Within r2SCAN+rVV10, corrected for spin-orbit coupling, half-Heusler MnPtSn is found to have a ΔEf of -0.53 eV atom⁻¹.

Within MS2, SbTeI (space group C2/m, No. 12) is found to have a ΔEf of -0.22 eV atom⁻¹. Experimentally, SbTeI (C2/m) has a formation enthalpy of -55.9 kJ/mol (at 298 K, by electromotive force measurements).

marcasite-type RuAs2 (space group Pnnm) was studied in LAK, where its ΔEf equals -0.40 eV atom⁻¹.

Within B3LYP, NbPt3 (space group P21/m, No. 11) is found to have a ΔEf of -0.78 eV atom⁻¹.